According to MACE-MPA-0 (machine-learned potential), VNbTa2O10 (Pm) (remark: without LO-TO splitting) has a highest-frequency Γ mode without LO–TO splitting of 851 cm-1.
At the optB88-vdW level, Ni3SO6 (R3) (ferromagnetically ordered) shows a net magnetic moment μ of 0.6 Bohr magnetons per atom.
According to SevenNet-0 (machine-learned potential), HfTi3N4 (P4/mmm) has a mean atomic volume of 10 Å^3/atom.
According to DFT-LDA, SnSrBa (Imm2) (remark: doubtful: it includes the strain energy of another functional's geometry) has an E_f of -0.6 eV per atom.
At the GGA-PBEsol level, a sheet of NbMoS2Se2 shows a ⟨d_NN⟩ of 2.459 Å, a vertical distance between the top and bottom atoms of 3.366 Å, an a of 3.293 Å, a lattice parameter b of 5.700 Å and a ⟨d_NN⟩ (Nb site, 6-fold coordination) of 2.522 Å.
In experiments on unstrained C (Fd-3m), the volume is 5.67 Å³/atom (323 K, diffraction). According to vdW-DF2, carbon (R-3m) (-1.2% (0001) biaxial strain) has a mean atomic volume of 9 Å^3/atom.
At the SCAN level, TaMo3As4 (Cmc21) (+2.25% shear strain between [001] and [010]) shows a DOS near E_F (about ±0.4 eV) of 0.538 states/eV per atom.
At the PBE+U level, perovskite Mn2SbFeO6 shows an E_f of -1.9 eV per atom.